DFT results

At the MACE-MPA-0 (machine-learned potential) level, a neutral Ni vacancy (site 1 of 2) in Ti6Ni7Ga16 [Fm-3m] (29-atom cell, from the pure elements) shows a formation energy of 0.84 eV.
At the LDA level, the WC-type NbN (11-20) surface (d_slab = 7.3 Å) shows a mean distance to the nearest neighbour of 2.119 Å, a distance between the film's outermost nuclei of 5.654 Å and a shortest distance between two atoms of 2.032 Å.
According to GGA-PBE, α-SnS [Pnma] has a formation energy of -0.45 eV per atom. Experiment gives it a formation enthalpy of -110 kJ/mol (298 K, thermochemical tables).
At the GGA-PBE level, a neutral missing O atom (next to 3 Cd and 1 Zn) in cadmium zinc oxide (CdZn2O3) [P3m1, no. 156] (cell size N_atoms = 24) shows a mean outward shift of the defect site's first shell of neighbours of -0.144 Å and a largest shift of a host atom of 0.272 Å.
According to GGA-PBE, a Cl dopant on an I site (5-fold site) in Cs2Nb2I3Br3 [Amm2, no. 38] (1-in-9 replacement) (remark: doubtful: it includes the strain energy of another functional's geometry) has a substitution energy of -0.76 eV.
According to LDA, SnPtS4 [P2/m] (remark: doubtful: it includes the strain energy of another functional's geometry) has a formation energy of -0.54 eV per atom.
At the GGA-PBEsol level, the In2TeS (100) surface [Pmn2_1, no. 31] (d_slab = 4.3 Å) shows an ionization energy of 5.45 eV.
According to GFN1-xTB (tight binding), a Sb dopant on a Ge site in GeSi5 [P-3m1, no. 164] (1-in-6 replacement) has a calculated widest gap near the Fermi level of 0.488 eV and a calculated gap between filled and empty levels of 0.000 eV.
According to GGA-PBEsol, the Cd3SeS2 (100) surface [Imm2, no. 44] (d_slab = 4.2 Å) has an electron affinity of 3.86 eV.
At the GGA-PBEsol level, iron antimonide (FeSb) [P6_3/mmc, no. 194] shows a volume of 16.7 Å³ per atom.
At the PET-OMat-S (machine-learned potential) level, the intermetallic MnCo2Pd (110) surface [P4mm, no. 99] (d_slab = 5.8 Å) shows a surface energy of 1.90 J/m².
According to GGA-PBEsol, the (111) face of manganese germanide (Mn3Ge) [Pm-3m, no. 221] (d_slab = 6.2 Å) has a surface energy of 2.13 J/m².
At the PBE+D3(BJ) level, Sb substituting for S (site 5 of 6) in WMoS3Se [Cm] (8.33% Sb) (remark: doubtful: the moment doesn't fit the electron count, so bands are partly filled on this k-mesh) shows a calculated widest gap near the Fermi level of 0.698 eV and a calculated gap between filled and empty levels of 0.000 eV.
According to GGA-PBEsol, a sheet of niobium tungsten sulfide (NbWS4) [Pmma, no. 51] (1-layer) has a density of states within about 0.2 eV of the Fermi level of 0.454 states/eV per atom.
At the GGA-PBE level, platinum nickel germanide (PtNiGe) [I-4m2, no. 119] shows a density of states within about 0.2 eV of the Fermi level of 0.327 states/eV per atom and a mean Fermi velocity of 8.228 10⁵ m/s.
At the GGA-PBEsol level, a sheet of scandium niobium selenide (ScNbSe6) shows a density of states within about 0.4 eV of the Fermi level of 0.284 states/eV per atom.
At the PBE+D3(BJ) level, P substituting for Se (next to 2 Hf and 1 Pt) in HfPtS2Se2 [Pm] (1 in 8) shows a substitution energy of 1.66 eV.
At the LDA level, a sheet of TiSnSe4 [P2/m] (2 layers) shows a work function of 5.99 eV.
According to LDA, a sheet of In2SeS [R3m, no. 160] (1-layer) (remark: doubtful: it includes the strain energy of another functional's geometry) has a formation energy of -0.49 eV per atom.
At the GGA-PBE level, Sc substituting for W (site 1 of 3) in TaW3S4Se4 [P3m1] (1 in 9) shows a density of states within about 0.4 eV of the Fermi level of 0.327 states/eV per atom.
At the GGA-PBEsol level, the (11-20) surface of PdAu [R-3m] (9.9 Å film) (remark: doubtful) shows a density of states within about 0.2 eV of the Fermi level of 0.813 states/eV per atom.
At the MACE-MPA-0 (machine-learned potential) level, Ge3C [P-4m2] shows a shear modulus (Hill average) of 37.44 GPa, a Young's modulus (Hill average) of 102.6 GPa, an energy of mixing from C and Ge in the Fd-3m structure of 417.9 meV/atom, a Poisson's ratio (Hill average) of 0.370, a longitudinal speed of sound in a polycrystal of 5.639 km/s and a transverse speed of sound in a polycrystal of 2.559 km/s.
At the GGA-PBEsol level, a neutral missing Ga atom (6-fold site) in gallium aluminum oxide (GaAlO3) [P1, no. 1] (cell size N_atoms = 30) shows a net spin moment of the cell of 2.999 μB and a largest spin moment on one atom of 0.414 μB.
At the HSE06@PBE level, the (001) surface of HfGeO4 [I41/a] (10.4 Å film) shows an ionization energy of 8.88 eV.